First-principles data

Compound & Space group & System & Method & Remark & Computed energy gap [eV] & lab value \\
\hline
Si5Ge3 & P-43m & - & HSEsol & - & 0.99 & - \\
Ca₂Sr₂As₂O & Cmm2 & -2% biaxial strain in the (100) plane & LAK & - & 1.63 & - \\
fluoroperovskite cesium calcium fluoride & - & - & WC & - & 7.00 & - \\
boron nitride & P6₃/mmc & -1% biaxial strain in the (0001) plane & GW (G0W0 from PBE) & - & 5.37 & unstrained BN (hexagonal, P63/mmc): band gap 5.8 eV (298 K) \\
hafnium orthosilicate & Cmmm & - & GW (G0W0 from PBE) & - & 3.77 & HfSiO4 (amorphous): band gap 6.0 eV \\
γ-germanium(IV) nitride & Fd3̄m & - & HSE06@PBE & - & 3.10 & - \\
ordered W₀.₅Mo₀.₅S₁.₇₅Se₀.₂₅ & Pm & - & r2SCAN & doubtful: the k-points may have missed a band edge, or a crossing of bands & 0.88 & - \\
CdI2-type magnesium bromide & - & - & GW (G0W0 from PBE) & - & 6.40 & band gap 8.2 eV \\
VTa₅C₄ & P3̄m1 & - & PBE+SOC & - & 0.00 & - \\
Al₂YSi₂ & P3̄m1 & -1.2% uniaxial strain along [1-100] & PBE & - & 0.00 & unstrained Al2YSi2 (CaAl2Si2 type, P-3m1): band gap 0 eV (a metal, no gap) \\
AlGa₂P₃ & P3m1 & - & GW (G0W0 from PBE) & - & 2.11 & - \\
ordered MgSn₀.₅Ge₀.₅O₃ & R3 & - & r²SCAN0 & - & 5.45 & - \\
magnesium metagermanate & R32 & - & PW91 & - & 3.07 & MgGeO3 (Pbca): optical gap 5.68 eV (polycrystal, 295 K, diffuse reflectance) \\
MoW₂O₉ & P3̄m1 & +1% biaxial strain in the (0001) plane & HSE06@PBE & - & 1.89 & - \\
CsLiTeO4 & I-4 & - & HSE06@PBE & - & 4.66 & - \\
ordered HgSe₀.₅Te₀.₅ & R3m & - & HSE06 & - & 0.00 & - \\
silicon dioxide & P2₁3 & - & HSEsol & - & 7.61 & SiO2 (amorphous, fused silica): band gap 8.9 eV \\
ordered Ba₀.₅Sr₀.₅Hf₀.₅Ti₀.₅O₃ & F4̄3m & -2.25% biaxial strain in the (001) plane, other dimensions held & r²SCANh & - & 3.88 & - \\
Sr2ZnSn3O9 & P4/mmm & at 4.5 GPa & r2SCAN & - & 1.29 & - \\
TiSiC₂ & P3m1 & - & HSE06 & - & 1.46 & - \\
AlGaInP₃ & P3m1 & -2% biaxial strain in the (0001) plane & HSE06@PBE & - & 1.87 & - \\
NiFeMnO₄ & Imma & - & vdW-DF2 & - & 0.00 & - \\
cuprous selenide & Pn3̄m & at 4.5 GPa & r2SCAN & - & 1.82 & Cu2Se (phase not stated) at ambient pressure: band gap 1.2 eV \\
BGeTe & - & sheet & PBE & - & 0.00 & - \\